Calculated properties

Crystal, Symmetry, System, Theory, Remark, Result, measured
Sr6N2OF3, C2/m, "(010) surface, 11.1 Å film", MS1, "doubtful: the average over energy may be far from the value at the Fermi level itself, and can even change the other way", D(E) averaged from about 0.2 eV below to about 0.2 eV above EF 0.187 states/eV per atom, -
RhNiCuGa, F-43m, "(110) face, 8.2 Å thick", HSE06, -, calculated energy gap 0.00 eV, -
hexagonal CsCdBr3, -, "V_Cd (q = 0) center, 30-site supercell", HSE06, -, calculated maximum gap around the Fermi energy 3.901 eV; calculated energy gap between occupied and unoccupied states 0.091 eV; cell spin magnetic moment 2 μB; highest spin magnetic moment among all atomic sites 0.178 μB, undoped CsCdBr3 (P63/mmc): optical gap 4.1 eV (experimental value quoted from earlier work)
CsClF6, R-3, "(11-20) surface, 7.9 Å film", HSEsol, -, calculated lowest direct bandgap 4.509 eV, -
TiCoSi4, R-3m, "(11-20) face, 3.6 Å thick", optB86b-vdW, -, D(E) averaged from about 0.2 eV below to about 0.2 eV above EF 0.540 states/eV per atom, -
Nb4SeS7, P3m1, -, GFN1-xTB (tight binding), doubtful: it relaxed to a cell whose proportions differ from the given one's by over 8%, atomic volume 15.7 Å³/atom, -
Sr2Mg6Zn3, P-62m, "(10-10) surface, 14.7 Å film", WC, doubtful, D(E) averaged from about 0.2 eV below to about 0.2 eV above EF 0.607 states/eV per atom, -
Hf2Au3Cu, P4mm, "(110) surface, 7.4 Å film", optB88-vdW, -, workfunction 4.66 eV, -